{"compound": "ordered PbTe0.5S0.5", "space_group": "R-3m, No. 166", "method": "DFT-PBE", "lattice parameter a [Å]": 4.441, "c lattice constant [Å]": 21.78, "mass per unit volume [g/cm3]": 7.685, "nearest-neighbor distance averaged over all atoms [Å]": 3.092}
{"compound": "ordered Hf0.5Ti0.5S2", "space_group": "P-4m2, No. 115", "method": "DFT-PBE", "lattice parameter a [Å]": 4.310, "c lattice constant [Å]": 6.300, "mass per unit volume [g/cm3]": 5.032, "nearest-neighbor distance averaged over all atoms [Å]": 2.483, "shortest Hf nearest-neighbour distance [Å]": 2.512, "distance from hafnium to the furthest atom in its first coordination sphere [Å]": 2.512}
{"compound": "AlZr2", "space_group": "I4/mcm, No. 140", "system": "+0.8% (001) biaxial strain", "method": "DFT-PBEsol", "lattice parameter a [Å]": 6.840, "c lattice constant [Å]": 5.262, "mass per unit volume [g/cm3]": 5.650, "nearest-neighbor distance averaged over all atoms [Å]": 2.820, "shortest Zr nearest-neighbour distance [Å]": 2.915, "distance from zirconium to the furthest atom in its first coordination sphere [Å]": 3.678, "expt.": "unstrained AlZr2 (I4/mcm): a = 6.854, c = 5.501 Å (powder, X-ray diffraction); unstrained AlZr2 (phase not stated): density 5.654 g/cm³ (X-ray density)"}
{"compound": "Nb2TaN3", "space_group": "Immm, No. 71", "system": "under 4 GPa", "method": "DFT-r2SCAN", "lattice parameter a [Å]": 3.101, "unit-cell parameter b [Å]": 4.386, "c lattice constant [Å]": 9.376, "mass per unit volume [g/cm3]": 10.65, "nearest-neighbor distance averaged over all atoms [Å]": 2.167, "shortest Ta nearest-neighbour distance [Å]": 2.137}
{"compound": "Ga3Co", "space_group": "P42/mnm, No. 136", "method": "DFT-PBE", "lattice parameter a [Å]": 6.274, "c lattice constant [Å]": 6.486, "mass per unit volume [g/cm3]": 6.975, "nearest-neighbor distance averaged over all atoms [Å]": 2.379, "expt.": "a = 6.237, c = 6.435 Å (diffraction)"}
{"compound": "L11 CuNi", "system": "under 1.5 GPa", "method": "DFT-PBEsol", "lattice parameter a [Å]": 2.466, "c lattice constant [Å]": 12.16, "mass per unit volume [g/cm3]": 9.505, "nearest-neighbor distance averaged over all atoms [Å]": 2.466, "shortest Cu nearest-neighbour distance [Å]": 2.466, "distance from copper to the furthest atom in its first coordination sphere [Å]": 2.477}
{"compound": "Zn5Ge", "space_group": "R32, No. 155", "system": "+0.75% (0001) biaxial strain", "method": "DFT-PBE", "lattice parameter a [Å]": 4.526, "c lattice constant [Å]": 17.28, "mass per unit volume [g/cm3]": 6.493, "nearest-neighbor distance averaged over all atoms [Å]": 2.636, "shortest Ge nearest-neighbour distance [Å]": 2.680, "distance from germanium to the furthest atom in its first coordination sphere [Å]": 2.680}
{"compound": "ordered W0.5Mo0.5O2", "space_group": "P-6m2, No. 187", "method": "PBE+D3(BJ)", "lattice parameter a [Å]": 2.817, "c lattice constant [Å]": 10.00, "mass per unit volume [g/cm3]": 8.307, "nearest-neighbor distance averaged over all atoms [Å]": 2.039, "shortest O nearest-neighbour distance [Å]": 2.034, "distance from oxygen to the furthest atom in its first coordination sphere [Å]": 2.043}